With HSE, we obtain for GeWO5 (space group P4/n) a theoretical E_g^dir of 5.06 eV.
With HSE, we obtain for orthorhombic CsY2CuSe4 (space group Cmcm, No. 63) a theoretical E_g^dir of 1.97 eV, a theoretical band gap including spin-orbit coupling of 1.78 eV, a mass density of 5.22 g/cc and an energy relative to the most stable decomposition products of 10 meV per atom.
Measurements on V2O5 (Pmmn) find a smallest direct gap of 2.3 eV (powder, diffuse reflectance). With HSE, we obtain for zeta-vanadia a theoretical E_g^dir of 3.25 eV.
With HSE, we obtain for triclinic SrSbF7 (space group P-1, No. 2) a theoretical E_g^dir of 6.25 eV.
With r²SCAN, we obtain for tetragonal RbSiTe2 (space group I-42m, No. 121) a theoretical E_g^dir of 2.25 eV.
With r²SCAN, we obtain for tetragonal Bi2NiO4 (space group P42/mbc, No. 135) a theoretical E_g^dir of 1.49 eV and a theoretical band gap including spin-orbit coupling of 1.44 eV.
With HSE, we obtain for tetragonal Rb3Mg2BrCl6 (space group I4/mmm, No. 139) a theoretical E_g^dir of 5.91 eV.
Calculations on Ge2TeSe (space group R3m) with HSEsol yield a theoretical E_g^dir of 1.00 eV, a theoretical band gap including spin-orbit coupling of 0.28 eV, a mass density of 5.64 g/cc and an energy relative to the most stable decomposition products of 14 meV per atom.
As measured, Mg3SbN (Pm-3m) has a smallest direct gap of 1.3 eV (film, 295 K, optical absorption onset). Calculations on cubic antiperovskite Mg3SbN with HSE yield a theoretical E_g^dir of 1.56 eV and a theoretical band gap including spin-orbit coupling of 1.26 eV.
With HSE, we obtain for monoclinic NaGdAg3Ir3(SO4)8 (space group C2, No. 5) a theoretical E_g^dir of 3.38 eV.
Calculations on tetragonal Na3Sr2YW4Re2O24 (space group I-4, No. 82) with HSE yield a theoretical E_g^dir of 4.47 eV, a mass density of 6.05 g/cc and an energy relative to the most stable decomposition products of 25 meV per atom.
Calculations on monoclinic CaTiTeO6 (space group P21/c, No. 14) with r²SCAN yield a theoretical E_g^dir of 2.93 eV.